Computed values

TaCuZn₂ (P4/mmm); HISS; atomic volume: 14.4 Å^3/atom
Sr₃GaPO₃ (P6₃/mmc); SevenNet-0 (machine-learned potential); lowest zone-center optical phonon frequency (negative if imaginary): -145.9 1/cm
Fe₃Ga (Immm), uniaxial strain ∥ [010]: -1%; TM; D(E) averaged from about 0.2 eV below to about 0.2 eV above E_F: 0.567 states/eV per atom; average electron speed at the Fermi level: 3.804 10⁵ m/s; electron spin polarization in an energy window around E_F: -22.49 %; highest spin moment of any atom: 2.420 μ_B; vs measured: unstrained Fe3Ga (Fm-3m): ordered moment 1.7 μB (for Fe)
BaLaCd₂Sn₂ (P-3m1); MACE-MPA-0 (machine-learned potential); E_f: -0.56 eV per atom
SrCaPtAl (R3m); r²SCAN; intrinsic resistivity at 300 K: 30.8 μΩ·cm
SrAl₃Si (I4mm); r²SCAN (remark: doubtful); D(E) averaged from about 0.2 eV below to about 0.2 eV above E_F: 0.304 states/eV per atom
MgAu2Al (P4/mmm); LAK (remark: doubtful: it includes the strain energy of another functional's geometry); E_f: -0.36 eV per atom
WCoPt (Imm2); r²SCAN; D(E) averaged from about 0.2 eV below to about 0.2 eV above E_F: 0.708 states/eV per atom; average electron speed at the Fermi level: 4.342 10⁵ m/s
ZnCd₅Te₆ (R3); AM05; atomic volume: 33.8 Å^3/atom
Ti₃TaIn₂ (P4/mmm), at 10 GPa; HSE06; D(E) averaged from about 0.2 eV below to about 0.2 eV above E_F: 0.325 states/eV per atom
Pb₅Se₃Te₂ (Immm), at 2 GPa; PBEsol (remark: doubtful: the gap is so narrow that the bands may be crossed or inverted); calculated E_gap: 0.07 eV
Ta₂WMo₂C₅ (P3m1); PET-OMat-S (machine-learned potential); atomic volume: 10.9 Å^3/atom
Cs₂Ac₂SeS₃ (Pm); r²SCAN; calculated E_gap: 2.90 eV
LaFBrI (R3m); SevenNet-l3i5+D3(BJ) (machine-learned potential); bulk modulus: 24 GPa
HfZrB4 (P6/mmm); TM; E_f: -1.12 eV per atom
Ir₂Si (Fm-3m); SCAN+rVV10; atomic volume: 14.2 Å^3/atom
scheelite-type strontium tungsten oxide, uniaxial strain ∥ [110]: -0.8%; PBEsol; lowest zone-center optical phonon frequency (negative if imaginary): 67.80 1/cm; direction-averaged optical dielectric constant: 3.632; long-wavelength index of refraction (isotropic average): 1.906; vs measured: unstrained SrWO4 (I41/a): refractive index 1.8719 (at 589 nm, along c)
Cu₂Ga₂Se₃S (C2), at 3 GPa; PBEsol; atomic volume: 19.9 Å^3/atom
sodium metaniobate (P4mm); M06-SX; calculated E_gap: 3.79 eV; vs measured: NaNbO3 (Pbcm): band gap 3.4 eV (approximate typical value)
Mg₂HfZrAu₄ (P4/mmm); SCAN+rVV10 (remark: doubtful: it includes the strain energy of another functional's geometry); E_f: -0.81 eV per atom
Na₂Ga₂S₃Se (P3m1), at 3 GPa; r2SCAN+D3(BJ); D(E) averaged from about 0.2 eV below to about 0.2 eV above E_F: 0.470 states/eV per atom
Ba₂TiPtO₆ (Fm-3m); r²SCAN; bulk modulus: 179 GPa
CaCu₂Sn₂ (C2/m), at the lattice parameters of SrCu₂Sn₂; HSEsol+SOC; D(E) averaged from about 0.2 eV below to about 0.2 eV above E_F: 0.291 states/eV per atom
Cu₂MnSiSe₄ (I-42m); M06-SX; magnetization M: 0.62 μ_B/atom
zinc carbodiimide (R-3m), (11-20) in-plane biaxial strain of -0.8%; B3LYP; calculated E_gap: 3.63 eV; vs measured: unstrained ZnCN2 (I-42d): band gap 4.32 eV (indirect gap)
wurtzite ZnO (P63mc), -1.5% biaxial strain in the (10-10) plane; Tersoff (force field); atomic volume: 11.7 Å^3/atom; vs measured: unstrained ZnO (P63mc): volume 11.80 Å³/atom (diffraction)
wurtzite boron monophosphide, -3% biaxial strain in (0001), no Poisson relaxation; PBEsol; ΔE vs. the undeformed cell: 33.12 meV/atom; ⟨σ_∥⟩ (tension positive): -16.24 GPa
CaSbO₂Cl (P2₁/m), (001) in-plane biaxial strain of -1%; PBEsol (remark: without LO-TO splitting); highest phonon wavenumber at q = 0 (without LO–TO splitting): 628 1/cm
Ba₂ZrPtO₆ (Fm-3m); PBEsol; calculated E_gap: 1.63 eV
MgSn₂S₃ (P-3m1); PBEsol; bulk modulus: 66 GPa
Zn₂SeTe (P3m1); PBEsol on HSE06 bands with spin–orbit coupling; orientation-averaged electron mobility at room temperature: 711.3 cm2/V·s; electron mobility perpendicular to the c axis at room temperature: 679.4 cm2/V·s; electron mobility parallel to c at room temperature: 775.3 cm2/V·s; 300 K hole mobility μ_p, avg. over crystal directions: 150.2 cm2/V·s; μ_h in the basal plane at room temperature: 203.8 cm2/V·s; c-axis μ_p at room temperature: 43.16 cm2/V·s
TaMoGa (I4mm); PBEsol; lowest zone-center optical phonon frequency (negative if imaginary): 182.5 1/cm; phonon-induced electrical resistivity parallel to the basal plane at room temperature: 45.61 μΩ·cm; ρ_ph(300 K) along c: 30.08 μΩ·cm; EPC constant λ: 0.304; average distance an electron travels between collisions at room temperature: 5.864 nm